Calculated properties

1. In3BN2P2 (space group P-4m2): HSE06 near-Fermi-level density of states (DOS, window half-width ≈ 0.2 eV) 0.060 states/eV per atom
2. lanthanum rhodium phosphide LaRh2P2 (space group I4/mmm): LDA near-Fermi-level density of states (DOS, window half-width ≈ 0.2 eV) 0.718 states/eV per atom
3. titanium palladium germanide TiPdGe (space group P-62m), +1% uniaxial strain along [11-20]: rev-vdW-DF2 volume 15.6 A^3/atom [measured: unstrained TiPdGe (P-62m): volume = 15.52 Å³/atom (293 K, diffraction)]
4. manganese(II) metasilicate (space group R-3): vdW-DF2 (remark: without LO-TO splitting) top zone-centre optical mode 724 1/cm
5. Cs2SrCl4 (space group I4/mmm): PBE0 theoretical Eg 6.85 eV
6. Ca2PdAgP2 (space group P-6m2): vdW-DF-cx volume 20.0 A^3/atom
7. Hf-Cu-Al compound HfCuAl5 (space group P4/mmm): PET-OMat-S (machine-learned potential) modulus of rigidity (Hill average) 47.55 GPa, E_Hill 122.3 GPa, elastic constant C11 173.0 GPa, elastic constant C12 26.32 GPa, elastic constant C13 78.59 GPa, elastic constant C33 150.9 GPa
8. Li-Mo-Os-Al compound LiMoOsAl (space group F-43m), -1.2% biaxial strain in the (001) plane: PET-OMat-S (machine-learned potential) E(ε) − E(0) 3.157 meV/atom, average in-plane stress (tensile positive) -3.005 GPa